Calculated properties

compound & symmetry & method & result & experiment \\
\hline
C15 ZrV2 & Fd-3m & rev-vdW-DF2 & lattice constant a 7.299 Å & a = 7.439 Å (C15) \\
Y5Si3 & P63/mcm & revPBE+D3 & lattice constant a 8.349 Å; lattice constant c 6.243 Å & a = 8.4, c = 6.3 Å (D8_8) \\
cubic intermetallic HoIr & Pm-3m, cubic & r2SCAN+D3 & lattice constant a 3.370 Å & a = 3.383 Å (CsCl type) \\
orthorhombic potassium copper niobium sulfide K2CuNbS4 & Fddd, orthorhombic & BEEF-vdW & lattice constant a 5.609 Å; lattice constant b 13.439 Å; lattice constant c 23.580 Å & a = 5.585, b = 13.132, c = 23.126 Å (diffraction, on the paper's own axes) \\
A15 Nb3Ge & Pm-3n & r2SCAN+D4 & lattice constant a 5.137 Å & a = 5.174 Å (A15, neutron irradiated to 3.4e19 n/cm2, disordered, X-ray diffraction) \\
hexagonal CuS & - & optB86b-vdW & lattice constant a 3.784 Å; lattice constant c 16.373 Å & a = 3.792, c = 16.34 Å (covellite, 298 K, X-ray diffraction) \\
marcasite-type RuAs2 & - & r2SCAN+D3 & lattice constant a 5.415 Å; lattice constant b 6.175 Å; lattice constant c 2.981 Å & a = 5.41, b = 6.17 Å (on the paper's own axes) \\
rhombohedral Bi & - & SCAN & lattice constant a 4.550 Å; lattice constant c 11.621 Å & a = 4.55, c = 11.862 Å (rhombohedral) \\
phenakite (Be2SiO4) & - & LAK & lattice constant a 12.491 Å; lattice constant c 8.276 Å & a = 12.45, c = 8.23 Å (phenakite) \\
Ba2YCu4O8 (Y124) & - & vdW-DF-cx & lattice constant a 3.872 Å; lattice constant b 26.849 Å; lattice constant c 3.826 Å & a = 3.868, b = 27.15, c = 3.834 Å (11 K, diffraction, on the paper's own axes) \\
orthorhombic bismuth manganese oxide BiMn2O5 & Pbam, orthorhombic & DFT-HSE06 & lattice constant a 7.607 Å; lattice constant b 8.510 Å; lattice constant c 5.731 Å & a = 7.53, b = 8.528, c = 5.754 Å (orthorhombic Pbam, phase P1 (magnetic ground state), 10 K, synchrotron powder XRD, on the paper's own axes) \\
rhombohedral lithium beryllium fluoride Li2BeF4 & R-3, rhombohedral & vdW-DF-cx & lattice constant a 13.479 Å; lattice constant c 9.030 Å & a = 13.29, c = 8.91 Å (diffraction) \\
AuSe & C2/m & rVV10 & lattice constant a 8.157 Å; lattice constant b 3.798 Å; lattice constant c 6.609 Å; cell angle β 107.23 degrees & a = 8.355, b = 3.663, c = 6.262 Å (X-ray diffraction, on the paper's own axes) \\
α-SnS & Pnma & BLYP & lattice constant a 13.112 Å; lattice constant b 4.058 Å; lattice constant c 4.925 Å & a = 4.329 Å (orthorhombic, a, setting, XRD, on the paper's own axes) \\
triclinic Hg7InS6Cl5 & P-1, triclinic & HSE06+D3 & lattice constant a 7.350 Å; lattice constant b 10.312 Å; lattice constant c 13.709 Å; cell angle α 108.82 degrees; cell angle β 104.88 degrees; cell angle γ 94.10 degrees & - \\
CrB-type ZrNi & - & RPBE & lattice constant a 3.323 Å; lattice constant b 10.074 Å; lattice constant c 4.108 Å & a = 3.268, b = 9.937, c = 4.101 Å (diffraction, on the paper's own axes) \\
beta-LiAl & Fd-3m, cubic & r2SCAN+D4 & lattice constant a 6.323 Å & a = 6.37 Å (δ, cubic) \\
fcc Rh & - & SCAN & lattice constant a 3.786 Å & a = 3.804 Å (fcc, 298 K) \\
L12 NbRh3 & - & optB86b-vdW & lattice constant a 3.869 Å & a = 3.857 Å (diffraction) \\
monoclinic cadmium phosphide CdP4 & P21/c, monoclinic & r2SCAN+D4 & lattice constant a 5.257 Å; lattice constant b 5.149 Å; lattice constant c 7.629 Å; cell angle β 99.43 degrees & a = 5.27, b = 5.19, c = 7.66 Å (X-ray diffraction, on the paper's own axes) \\
wurtz-stannite Cu2CdSiS4 & - & B3LYP & lattice constant a 7.753 Å; lattice constant b 6.629 Å; lattice constant c 6.365 Å & a = 7.6, b = 6.48, c = 6.25 Å (diffraction, on the paper's own axes) \\
NdVO4 & I41/amd & RPBE & lattice constant a 7.512 Å; lattice constant c 6.506 Å & a = 7.31, c = 6.42 Å (ZrSiO4 type) \\
skutterudite CoSb3 & - & PBE0 & lattice constant a 9.003 Å & a = 9.039 Å (skutterudite, 298 K) \\
orthorhombic Ba3Ho2P4S16 & Pbcn, orthorhombic & MS2 & lattice constant a 19.238 Å; lattice constant b 10.337 Å; lattice constant c 12.674 Å & a = 19.088, b = 10.248, c = 12.565 Å (293 K, diffraction, on the paper's own axes) \\